Experimentally, CsPbI3 (Pnma) has a volume of 44.51 Å³/atom (295 K, diffraction). With GGA-PBE, we obtain for α-caesium lead iodide an average volume per atom of 53 Å3/atom.
Calculations on LaYTe6 in Amm2 (+0.8% biaxial strain in the (001) plane) with PBE+D3(BJ) yield an average volume per atom of 30 Å3/atom.
Experimentally, unstrained NaOH (P21/m) has a volume of 10.98 Å³/atom (diffraction). Calculations on alpha-caustic soda in Cmcm, #63 (-1.5% uniaxial deformation along [100]) with GGA-PBE yield an average volume per atom of 11 Å3/atom.
Calculations on tetragonal W6RhPt in P4/mmm, #123 with GGA-PBEsol yield an average volume per atom of 15 Å3/atom.
With GGA-PBE, we obtain for monoclinic vanadium diphosphide (VP2) in C2/m, #12 an average volume per atom of 14 Å3/atom.
Calculations on trigonal ordered Mg0.5Zn0.5Te in P3m1, #156 (+1.6% biaxial strain parallel to (0001)) with GGA-PBEsol yield an average volume per atom of 31 Å3/atom.
With GGA-PBE, we obtain for trigonal CrMoN2 in P-3m1, #164 (remark: doubtful) an average volume per atom of 9 Å3/atom.
When ThNi2 (P6/mmm) is measured, the volume is 17.47 Å³/atom (diffraction). Calculations on ThNi2 in Fd-3m with r2SCAN meta-GGA yield an average volume per atom of 16 Å3/atom.
With GGA-PBE, we obtain for hexagonal FePtSb in P-62m, #189 (external pressure of 2 GPa) an average volume per atom of 17 Å3/atom.
In experiments on unstrained Ga2S3 (Cc), the volume is 21.34 Å³/atom (294 K, diffraction). Calculations on rhombohedral gallium sesquisulfide (Ga2S3) in R-3c, #167 (+3.6% biaxial strain parallel to (0001)) with GGA-PBEsol yield an average volume per atom of 19 Å3/atom.
With SevenNet-l3i5 (machine-learned potential), we obtain for hexagonal Sc2GaAlO6 in P-6m2, #187 (-2.25% uniaxial deformation along [1-100]) an average volume per atom of 11 Å3/atom.
In experiments on CuZr2 (I4/mmm), the volume is 19.33 Å³/atom (diffraction). With GGA-PBE, we obtain for tetragonal CuZr2 an average volume per atom of 20 Å3/atom.